Simulation summary

| compound | space group | case | functional | remark | result | measured |
|---|---|---|---|---|---|---|
| Zr2TiGeO8 | Cm | +2% biaxial strain in the (100) plane | r2SCAN | doubtful | hole conductivity effective mass (directional harmonic mean) 6.889 m0 | - |
| ZrSSe | Imma | - | PBE | - | ΔE$_{f}$ -1.4 eV/atom | - |
| α-quartz SiO$_{2}$ | - | +1.2% (0001) biaxial strain | non-SCC DFTB (tight binding) | - | cell volume per atom 13 A^3/atom | unstrained SiO2 (P3221): volume = 12.56 Å³/atom (diffraction) |
| AlBN$_{2}$ | P3m1 | - | HSE06@PBE | - | calculated energy band gap 5.5 eV | - |
| cubic NaTaO3 | Pm-3m | +3% shear strain between [110] and [001] | PBE | - | E$_{strain}$ 2.808 meV per atom; shear stress τ 2.374 GPa | - |
| InGaS$_{2}$ | - | nanosheet, in-plane ε$_{xx}$ = ε$_{yy}$ = +1% | MACE-MPA-0 (machine-learned potential) | - | E$_{strain}$ 1.647 meV per atom; avg. in-plane σ$_{2D}$ (tension > 0) 0.827 N/m | - |
| HfTa$_{2}$NbC$_{4}$ | Cmmm | - | r²SCAN+rVV10 | - | density of electronic states g(E) within roughly 0.2 eV on either side of the Fermi level 0.295 states/eV per atom | - |
| Ge$_{2}$Y$_{2}$O$_{5}$ | P$\bar{3}$m1 | - | r²SCAN+rVV10 | - | calculated lowest direct bandgap 1.033 eV | - |
| Gd3AlC | Pm-3m | +1% biaxial strain in the (001) plane, other dimensions held | PBE | - | mean nearest-neighbour distance 2.687 Å; min. C–1NN distance 2.469 Å; maximum first-shell C–neighbour separation r$_{max}$ 2.494 Å | - |
| LuYOsZn | F$\bar{4}$3m | - | PET-MAD-S 1.6 (machine-learned potential) | - | bulk modulus B$_{0}$ 97 GPa | - |
| H$_{4}$ScNF$_{4}$ | I4/mcm | - | HSE06 | - | calculated lowest direct bandgap 8.223 eV | - |
| α-GaN | - | +1.2% (11$\bar{2}$0) biaxial strain | Stillinger-Weber (force field) | - | cell volume per atom 12 A^3/atom | unstrained GaN (P63mc): volume = 11.52 Å³/atom (diffraction) |
| Ba$_{2}$ZrSnO$_{6}$ | P4/mmm | - | PBEsol | doubtful | hole conductivity effective mass (directional harmonic mean) 1.152 m0 | - |
| hcp Co | - | - | EAM (force field) | without LO-TO splitting | top zone-centre optical mode 320 cm⁻¹ | - |
| WTe$_{2}$ | - | nanosheet, in-plane ε$_{xx}$ = ε$_{yy}$ = +1.6% | r2SCAN | - | workfunction 4.6 eV | - |
| hexagonal WO3 | P6/mmm | at 15 GPa | PBE0@PBE | - | calculated energy band gap 2.9 eV | WO3 (hexagonal, P6/mmm): band gap = 2.74 eV (nanostructure, UV-vis diffuse reflectance) |